PET-OMAD-S (machine-learned potential) gives Pt2SnSi (Pmn21) a shear modulus (Hill average) of 52.10 GPa, a Young's modulus (Hill average) of 141.0 GPa, a Poisson's ratio (Hill average) of 0.353, a longitudinal speed of sound in a polycrystal of 4.179 km/s, a transverse speed of sound in a polycrystal of 1.990 km/s and an elastic Debye temperature of 259.5 K. PET-OMat-S (machine-learned potential) predicts that tetragonal Bi<sub>2</sub>CaCoFe (I-4m2) has a shear modulus (Hill average) of 17.05 GPa, a Young's modulus (Hill average) of 46.45 GPa, an elastic constant C11 of 72.10 GPa, an elastic constant C12 of 51.84 GPa, an elastic constant C13 of 46.81 GPa and an elastic constant C33 of 71.76 GPa. SevenNet-l3i5 (machine-learned potential) predicts that trigonal CdMgO<sub>4</sub>Zn<sub>2</sub> (P3m1) has a shear modulus (Hill average) of 32.27 GPa, a Young's modulus (Hill average) of 88.48 GPa, an elastic constant C11 of 157.1 GPa, an elastic constant C12 of 92.76 GPa, an elastic constant C13 of 84.74 GPa and an elastic constant C33 of 193.5 GPa. PET-OMat-S (machine-learned potential) predicts that cubic LuMnRh<sub>2</sub> (Fm-3m) (same cell size and shape as MnRh<sub>2</sub>Ti) has a shear modulus (Hill average) of 84.18 GPa, a Young's modulus (Hill average) of 228.5 GPa, an elastic constant C11 of 346.4 GPa, an elastic constant C12 of 226.3 GPa, an elastic constant C44 of 105.6 GPa and a Poisson's ratio (Hill average) of 0.357. DFT-PBE gives Ga2PSb (P-4m2) (on the lattice of In2PSb) (remark: doubtful) a shear modulus (Hill average) of 23.81 GPa, a Young's modulus (Hill average) of 47.98 GPa, an elastic constant C11 of 49.85 GPa, an elastic constant C12 of -2.52 GPa, an elastic constant C13 of 1.08 GPa and an elastic constant C33 of 47.19 GPa. DFT-PBEsol predicts that Ba2TiPbO6 (P4/mmm) has a shear modulus (Hill average) of 85.97 GPa, a Young's modulus (Hill average) of 214.9 GPa, an elastic constant C11 of 267.0 GPa, an elastic constant C12 of 83.80 GPa and an elastic constant C13 of 80.81 GPa. DFT-PBE predicts that B20 OsSi has a shear modulus (Hill average) of 78.38 GPa, a Young's modulus (Hill average) of 209.3 GPa, an elastic constant C11 of 249.2 GPa, an elastic constant C12 of 192.9 GPa and an elastic constant C44 of 150.9 GPa. vdW-DF-cx gives rock salt PbSe (Fm-3m) a shear modulus (Hill average) of 29.25 GPa, a Young's modulus (Hill average) of 73.80 GPa, an elastic constant C11 of 134.9 GPa, an elastic constant C12 of 9.91 GPa and an elastic constant C44 of 16.61 GPa. In the lab, it shows a shear modulus of 26.2 GPa (isotropic average of measured elastic constants), a Young's modulus of 64.3 GPa (polycrystal, PECS sintered, resonant ultrasound spectroscopy), a C11 of 123.7 GPa (300 K), a C12 of 19 GPa (300 K) and a C44 of 15.53 GPa (cubic, single crystal, 298 K). PET-OMat-S (machine-learned potential) gives NaCl-type PSn a shear modulus (Hill average) of 40.94 GPa, a Young's modulus (Hill average) of 101.7 GPa, an elastic constant C11 of 148.3 GPa, an elastic constant C12 of 24.49 GPa, an elastic constant C44 of 30.85 GPa and a Poisson's ratio (Hill average) of 0.242. MACE-MPA-0 (machine-learned potential) gives rhombohedral CoCu (R-3m) a shear modulus (Hill average) of 76.98 GPa, a Young's modulus (Hill average) of 201.4 GPa, an elastic constant C11 of 331.1 GPa, an elastic constant C12 of 149.3 GPa, an elastic constant C13 of 84.36 GPa and an elastic constant C33 of 292.1 GPa. MACE-MPA-0 (machine-learned potential) predicts that orthorhombic CaMnO<sub>4</sub>Sn (Imma) has a shear modulus (Hill average) of 34.26 GPa and a Young's modulus (Hill average) of 93.90 GPa. PET-OMat-S (machine-learned potential) predicts that trigonal GaN<sub>6</sub>Sc<sub>2</sub>Y<sub>3</sub> (P3m1) has a shear modulus (Hill average) of 80.60 GPa, a Young's modulus (Hill average) of 208.6 GPa, an elastic constant C11 of 309.7 GPa, an elastic constant C12 of 117.7 GPa, an elastic constant C13 of 80.18 GPa and an elastic constant C33 of 342.2 GPa. PET-OMat-S (machine-learned potential) predicts that hcp Ir (P6<sub>3</sub>/mmc) has a shear modulus (Hill average) of 121.7 GPa, a Young's modulus (Hill average) of 325.6 GPa, an elastic constant C11 of 562.1 GPa, an elastic constant C12 of 223.7 GPa, an elastic constant C13 of 218.7 GPa and an elastic constant C33 of 571.3 GPa. When Ir (fcc, Fm-3m) is measured, the shear modulus is 210 GPa (293 K) and the Young's modulus is 530 GPa (approximate). rigid-ion Morse (force field) gives tetragonal Ca<sub>2</sub>O<sub>6</sub>TiZr (P4/mmm) (same cell size and shape as Sr<sub>2</sub>ZrTiO<sub>6</sub>) a shear modulus (Hill average) of 88.46 GPa, a Young's modulus (Hill average) of 221.4 GPa, an elastic constant C11 of 268.8 GPa, an elastic constant C12 of 103.6 GPa, an elastic constant C13 of 71.61 GPa and an elastic constant C33 of 303.8 GPa. PET-OMAD-S (machine-learned potential) gives tetragonal ordered Ta<sub>0.5</sub>Nb<sub>0.5</sub>N (P4/mmm) a shear modulus (Hill average) of 154.5 GPa, a Young's modulus (Hill average) of 404.3 GPa, an elastic constant C11 of 533.4 GPa, an elastic constant C12 of 336.4 GPa, an elastic constant C13 of 178.3 GPa and an elastic constant C33 of 712.2 GPa. PET-OMat-S (machine-learned potential) gives RuCoPtSi6 (Imm2) (remark: doubtful: it relaxed to a cell whose proportions differ from the given one's by over 8%) a shear modulus (Hill average) of 55.39 GPa, a Young's modulus (Hill average) of 147.8 GPa, a Poisson's ratio (Hill average) of 0.334, a longitudinal speed of sound in a polycrystal of 5.788 km/s, a transverse speed of sound in a polycrystal of 2.887 km/s and an elastic Debye temperature of 395.1 K. DFT-PBE predicts that diamond (C) has a shear modulus (Hill average) of 523.0 GPa, a Young's modulus (Hill average) of 1116 GPa, an elastic constant C11 of 1054 GPa, an elastic constant C12 of 117.8 GPa and an elastic constant C44 of 563.1 GPa. In experiments on it, the shear modulus is 536 GPa (diamond, treated as isotropic solid), the Young's modulus is 1140 GPa (single crystal, GHz ultrasonic interferometry), the C11 is 1076 GPa (diamond, 300 K), the C12 is 125 GPa (diamond, single crystal, 298 K, adiabatic) and the C44 is 578 GPa (diamond, single crystal, 298 K). DFT (LDA) predicts that cubic ordered In<sub>0.75</sub>Ga<sub>0.25</sub>Sb (P-43m) has a shear modulus (Hill average) of 23.35 GPa, a Young's modulus (Hill average) of 60.34 GPa, an elastic constant C11 of 69.99 GPa, an elastic constant C12 of 37.46 GPa, an elastic constant C44 of 29.77 GPa and a Poisson's ratio (Hill average) of 0.292. PET-MAD-S 1.6 (machine-learned potential) gives trigonal C<sub>3</sub>HfSi<sub>2</sub> (P3m1) a shear modulus (Hill average) of 75.02 GPa, a Young's modulus (Hill average) of 198.0 GPa, an elastic constant C11 of 357.2 GPa, an elastic constant C12 of 93.15 GPa, an elastic constant C13 of 88.39 GPa and an elastic constant C33 of 396.0 GPa. DFT-PBEsol predicts that hexagonal Bi<sub>2</sub>CdK<sub>2</sub>Zn (P-6m2) (remark: doubtful) has a shear modulus (Hill average) of 13.74 GPa, a Young's modulus (Hill average) of 33.97 GPa, an elastic constant C11 of 68.04 GPa, an elastic constant C12 of 27.66 GPa, an elastic constant C13 of 6.67 GPa and an elastic constant C33 of 19.57 GPa. DFT-PBEsol gives trigonal Al<sub>2</sub>NP (P3m1) a shear modulus (Hill average) of 55.54 GPa, a Young's modulus (Hill average) of 143.8 GPa, an elastic constant C11 of 185.4 GPa, an elastic constant C12 of 81.74 GPa, an elastic constant C13 of 67.30 GPa and an elastic constant C33 of 255.0 GPa. MACE-MPA-0 (machine-learned potential) predicts that trigonal AlGaIn₆N₈ (P3m1, no. 156) has a shear modulus (Hill average) of 60.83 GPa, a Young's modulus (Hill average) of 157.7 GPa, an elastic constant C11 of 211.0 GPa, an elastic constant C12 of 96.63 GPa, an elastic constant C13 of 75.94 GPa and an elastic constant C33 of 240.7 GPa. PET-OMat-S (machine-learned potential) predicts that Cd5S2Se2Te (I-4m2) has a shear modulus (Hill average) of 15.73 GPa, a Young's modulus (Hill average) of 42.28 GPa, an elastic constant C11 of 71.80 GPa, an elastic constant C12 of 25.91 GPa, an elastic constant C13 of 38.87 GPa and an elastic constant C33 of 55.94 GPa. PET-OMAD-S (machine-learned potential) predicts that In3Ga2AlP6 (C222) (on the lattice of In3Ga2AlAs6) has a shear modulus (Hill average) of 33.43 GPa, a Young's modulus (Hill average) of 79.40 GPa, a Poisson's ratio (Hill average) of 0.188, a longitudinal speed of sound in a polycrystal of 4.788 km/s, a transverse speed of sound in a polycrystal of 2.969 km/s and an elastic Debye temperature of 331.4 K.